Calculated properties

AlInGa2O6 [R3] by SevenNet-l3i5 (machine-learned potential) → B_0 188 GPa
ordered PbHf₀.₅Zr₀.₅O₃ [R3m] by DFT (PBE) → B_0 124 GPa
LaLuO3 [P-3m1] by DFT (PBEsol) → B_0 144 GPa
tin monoxide [Pmn2₁] by r2SCAN+rVV10 → B_0 21 GPa [experimental value: SnO (P4/nmm): bulk modulus 35 GPa]
InGa5Sc2N8 [P-42m] by GFN1-xTB (tight binding) → B_0 97 GPa
iron [Fm3̄m] by PET-MAD-S 1.6 (machine-learned potential) → B_0 247 GPa [experimental value: Fe (cubic): bulk modulus 166.93 GPa (298 K)]
ordered InP₀.₅Sb₀.₅ [P4̄m2] by DFT-LDA → B_0 56 GPa
ordered In₀.₅Al₀.₅N [R3̄m] by DFT (PBEsol) → B_0 215 GPa
Co₃In₂ [R3̄m] by PET-OMat-S (machine-learned potential) → B_0 99 GPa
cubic cesium lead bromide by vdW-DF2 → B_0 21 GPa [experimental value: CsPbBr3 (orthorhombic perovskite, Pnma): bulk modulus 17.5 GPa (300 K, high-pressure synchrotron powder XRD)]
KLaGeO4 [P4/nmm] by MACE-MPA-0 (machine-learned potential) → B_0 99 GPa
SnHfO₄ [P4̄2₁m] by r2SCAN meta-GGA (remark: doubtful: two programs disagree under PBEsol) → B_0 221 GPa